Simulation summary

Br2 Cl4 Cs2 Zr1 (C2/m) / HSE06 / theoretical bandgap energy 4.51 eV
La3LuAl4O12 (Im-3m) / MS1 / theoretical bandgap energy 3.81 eV
Ge1 Rh2 Si1 Sr1(110) slab (P4/nmm), 8.5 Å thick layer / PBEsol / theoretical bandgap energy 0.00 eV
orthorhombic CsAgCl2 / HSE06 / theoretical bandgap energy 3.65 eV; vs experiment: band gap = 4.17 eV (powder, UV-vis absorption)